With HSE, we obtain for Zn3Cd2S5 [C2] a unit cell dimension a of 12.47 Å, a b of 5.614 Å, a unit cell dimension c of 8.824 Å, a density ρ of 4.388 g/cm3, a mean nearest-neighbour (NN) spacing of 2.391 Å and a β angle of the conventional unit cell of 134.6 °.
Calculations on a neutral native cesium interstitial (Cs_{i}) in BiPbCsCl6 [P312] (27-atom supercell, referenced to the pure elements) with PET-OMat-S (machine-learned potential) yield a ΔEf of -1.53 eV.
When undoped TiO2 (phase not stated) is measured, the band gap is 3.2 eV (bulk). With r²SCAN, we obtain for a lead-on-titanium substitution (Pb_{Ti}) in ramsdellite titanium dioxide (substituted fraction x = 1/8) a computed width of the largest electronic gap close to EF of 2.482 eV and a computed highest occupied to lowest unoccupied eigenvalue gap of 2.482 eV.
Calculations on Zn7AlSc2Ca2 [Pm] (two widely spaced dopants) with HSE (remark: doubtful: it includes the strain energy of another functional's geometry) yield a pair association energy (negative favors association) of -0.023 eV.
Calculations on the (10-10) Al3CoTa2 surface [P63/mmc] (slab thickness = 4.4 Å) with HSE yield a computed E_gap of 0.00 eV.
Calculations on Mo2W2Se5Te3 [Pm] with r²SCAN+rVV10 yield a computed width of the largest electronic gap close to EF of 0.890 eV and a computed highest occupied to lowest unoccupied eigenvalue gap of 0.890 eV.
Calculations on a neutral native hafnium interstitial (Hf_{i}) in Hf2SrN3 [Immm] (30-atom supercell, referenced to the pure elements) with GGA-PBEsol yield a ΔEf of 5.50 eV.
Calculations on SnIn7Pt4Rh2 [Pm] with HSE yield a D(E) averaged from about 0.4 eV below to about 0.4 eV above EF of 0.363 states/eV per atom and a mixing enthalpy with respect to R-3m RhPt2Sn4 and R-3m RhPt2In4 of 8.404 meV atom⁻¹.
Calculations on a cesium-on-sodium substitution (Cs_{Na}) in VNa2KO4 [I-42m] (substituted fraction x = 1/8) with r²SCAN yield a unit cell dimension a of 5.725 Å, a unit cell dimension c of 7.777 Å, a mean distance between the dopant and its 4 nearest neighbours of 2.824 Å and a relative change in mean atomic volume of 6.768 %.
With HSE, we obtain for a lead-on-indium substitution (Pb_{In}) (next to 2 Sb and 4 Se) in In2SbSe [P4/mmm] (substituted fraction x = 1/16) a D(E) averaged from about 0.4 eV below to about 0.4 eV above EF of 0.272 states/eV per atom.
Calculations on Cl substituting for N (site 4 of 7) in Ta2Nb3V2N7 [P3m1] (14.3% Cl) with revTPSS (remark: doubtful) yield a total magnetic moment per cell of 0.190 μ_B and a largest local spin magnetic moment μ_spin of 0.182 μ_B.
Calculations on the (010) Sn2AgNi3Sb surface [Cm] (slab thickness = 4.1 Å) with GGA-PBEsol yield an E_vac − EF of 4.48 eV.
With AM05, we obtain for ZnN6 [C2] a computed width of the largest electronic gap close to EF of 3.883 eV and a computed highest occupied to lowest unoccupied eigenvalue gap of 3.883 eV.
Measurements on CaTiO3 (Pnma) find a band gap of 3.4 eV (single crystal). Calculations on perovskite calcium titanate [Pnma] with r²SCAN+D3(BJ) yield a computed width of the largest electronic gap close to EF of 2.845 eV and a computed highest occupied to lowest unoccupied eigenvalue gap of 2.845 eV.
With GGA-PBEsol, we obtain for the (010) Al2Ga2PSb3 surface [Cm] (slab thickness = 10.5 Å) a VBM depth below vacuum of 4.83 eV.
Calculations on Pd3Ni5 [R-3m] with MACE-MPA-0 (machine-learned potential) yield a polycrystalline shear modulus in the Voigt-Reuss-Hill approximation of 80.31 GPa, an isotropic Young's modulus in the Voigt–Reuss–Hill (VRH) scheme of 211.1 GPa, an elastic tensor component C11 of 307.6 GPa, an elastic tensor component C12 of 136.1 GPa, an elastic tensor component C13 of 118.3 GPa and an elastic tensor component C33 of 343.8 GPa.
With GGA-PBEsol, we obtain for Mg3Ba2Si4 [C2/m] a D(E) averaged from about 0.4 eV below to about 0.4 eV above EF of 0.294 states/eV per atom.
Calculations on InPt8 [I4/mmm] with GGA-PBEsol yield a D(E) averaged from about 0.2 eV below to about 0.2 eV above EF of 0.974 states/eV per atom.
Calculations on the (101) Nb4BSi surface [P4/mcc] (slab thickness = 7.6 Å) with HSE yield a D(E) averaged from about 0.2 eV below to about 0.2 eV above EF of 0.523 states/eV per atom.
With MACE-MPA-0 (machine-learned potential), we obtain for SrCaAuAg [F-43m] (remark: without LO-TO splitting) a top zone-centre optical mode of 141 cm⁻¹.
With r²SCAN, we obtain for Hg3Mg6SeS5Te3 [P31m] a V/N of 27.2 Å^3/atom.
With MACE-MPA-0 (machine-learned potential), we obtain for Cd4MgO5 [I4/m] a B0 of 125 GPa.
With TM, we obtain for GaCuHfSc [F-43m] (remark: doubtful: a missing or small moment may come from starting with too little spin, or none) a largest local spin magnetic moment μ_spin of 0.000 μ_B.
With MACE-MPA-0 (machine-learned potential), we obtain for CaNbBi2O8 [Cmmm] a formation energy from the elements of -1.92 eV atom⁻¹.
Calculations on AlCr8Zr3 [P3m1] with r²SCAN yield a unit cell dimension a of 4.987 Å and a unit cell dimension c of 8.018 Å.
Calculations on the (0001) PtFe3 surface [P63/mmc] (slab thickness = 14.9 Å) with SevenNet-0 (machine-learned potential) yield a surface energy per unit area of 1.39 J/m^2.
Calculations on a germanium-on-boron substitution (Ge_{B}) in CsBC4N4 [C2/c] (substituted fraction x = 1/4) with r²SCAN yield a total magnetic moment per cell of 1 μ_B and a largest local spin magnetic moment μ_spin of 0.078 μ_B.
Calculations on a neutral magnesium vacancy defect (Vac_{Mg}) (site 2 of 2) in Mg2Sr2Sb3 [P-1] (28 atoms/cell) with GGA-PBEsol yield a computed width of the largest electronic gap close to EF of 0.392 eV and a computed highest occupied to lowest unoccupied eigenvalue gap of 0.000 eV.
With DFT-LDA, we obtain for the (110) Cu5Ta surface [P4/mmm] (slab thickness = 3.8 Å) a D(E) averaged from about 0.2 eV below to about 0.2 eV above EF of 0.747 states/eV per atom.
With HSE, we obtain for a germanium-on-phosphorus substitution (Ge_{P}) in CuAg2PSe4 [I-4] (substituted fraction x = 1/5) (remark: doubtful: the k-mesh, or the interpolation on it, may be too coarse) a computed width of the largest electronic gap close to EF of 1.151 eV.
Calculations on In2PSb [C2] with r²SCAN yield a formation energy from the elements of -0.28 eV atom⁻¹.
Calculations on a neutral fluorine vacancy defect (Vac_{F}) (site 2 of 3) in AgFrF5 [C2/m] (28-atom supercell, referenced to the pure elements) with r²SCAN yield a ΔEf of 1.52 eV.